{"formula": "ordered PbZr0.5Ti0.5O3", "sg": "P4/mmm", "expt.": "PbZr0.5Ti0.5O3 (alloy): bulk modulus 76 GPa (ceramic, sample possibly porous)", "xc": "PBEsol", "bulk elastic modulus [GPa]": 179}
{"formula": "B4 OZn", "expt.": "bulk modulus 143 GPa (wurtzite)", "xc": "PBEsol", "bulk elastic modulus [GPa]": 146}
{"formula": "Co3Ge2Hf3Si", "sg": "P-62m", "xc": "PET-OMat-S (machine-learned potential)", "bulk elastic modulus [GPa]": 169}
{"formula": "CuMnP", "sg": "P-62m", "xc": "MACE-MPA-0 (machine-learned potential)", "bulk elastic modulus [GPa]": 64}
{"formula": "Mn3Ni3AsP2", "sg": "P-62m", "xc": "PET-OMat-S (machine-learned potential)", "remark": "not the ground state", "bulk elastic modulus [GPa]": 128}
{"formula": "ordered YTa0.5Nb0.5O4", "sg": "P2", "xc": "MACE-MPA-0 (machine-learned potential)", "bulk elastic modulus [GPa]": 138}
{"formula": "Sb2Te3", "sg": "R-3m", "expt.": "bulk modulus 44.8 GPa (single crystal)", "xc": "PET-MAD-S 1.6+D3(BJ) (machine-learned potential)", "bulk elastic modulus [GPa]": 29}
{"formula": "AlBInN3", "sg": "P2_1", "xc": "PET-OMat-S+D3(BJ) (machine-learned potential)", "bulk elastic modulus [GPa]": 215}
{"formula": "ordered NiGe0.25Si0.75", "sg": "Pm", "xc": "PBEsol", "bulk elastic modulus [GPa]": 176}
{"formula": "PtNi3GeSi3", "sg": "Pm", "xc": "MACE-MPA-0 (machine-learned potential)", "bulk elastic modulus [GPa]": 159}
{"formula": "Ag3In8Ni", "sg": "C2", "xc": "PET-OMat-S (machine-learned potential)", "bulk elastic modulus [GPa]": 54}
{"formula": "Cu3SSe2", "sg": "Cmcm", "xc": "MACE-MPA-0 (machine-learned potential)", "bulk elastic modulus [GPa]": 68}
{"formula": "ZnIn4GeN6", "sg": "Cm", "xc": "SevenNet-0 (machine-learned potential)", "bulk elastic modulus [GPa]": 126}
{"formula": "Al6PAs5", "sg": "Cm", "xc": "PET-MAD-S 1.6 (machine-learned potential)", "bulk elastic modulus [GPa]": 70}
{"formula": "SnPtS4", "sg": "P3m1", "xc": "PET-OMat-S+D3(BJ) (machine-learned potential)", "bulk elastic modulus [GPa]": 45}
{"formula": "α-Sn", "sg": "Fd-3m", "expt.": "bulk modulus 42.5 GPa (semiconducting form)", "xc": "PW91", "bulk elastic modulus [GPa]": 37}
{"formula": "ordered HfVW0.5Mo0.5", "sg": "C2/m", "xc": "PBE", "bulk elastic modulus [GPa]": 180}
{"formula": "NbP", "sg": "Fm-3m", "expt.": "NbP (I41md): bulk modulus 207 GPa (synchrotron XRD in a diamond anvil cell)", "xc": "PET-OMat-S (machine-learned potential)", "bulk elastic modulus [GPa]": 184}
{"formula": "zinc-blende CdTe", "sg": "F-43m", "expt.": "bulk modulus 42 GPa (zincblende)", "xc": "revPBE+D3(BJ)", "bulk elastic modulus [GPa]": 44}
{"formula": "NaAsNF", "sg": "R3m", "xc": "PET-MAD-S 1.6 (machine-learned potential)", "bulk elastic modulus [GPa]": 70}
{"formula": "cubic CaTiO3", "sg": "Pm-3m", "expt.": "CaTiO3 (perovskite, Pnma): bulk modulus 177 GPa (adiabatic)", "xc": "r2SCAN", "bulk elastic modulus [GPa]": 195}
{"formula": "CIn2O", "sg": "P3m1", "xc": "SevenNet-l3i5 (machine-learned potential)", "bulk elastic modulus [GPa]": 94}
{"formula": "ordered HfRuAs0.5P0.5", "sg": "P-6", "xc": "SevenNet-0 (machine-learned potential)", "bulk elastic modulus [GPa]": 200}
{"formula": "Hf", "sg": "Fm-3m", "expt.": "Hf (phase not stated): bulk modulus 109 GPa (measurement temperature between 1 and 300 K)", "xc": "MACE-MPA-0 (machine-learned potential)", "bulk elastic modulus [GPa]": 110}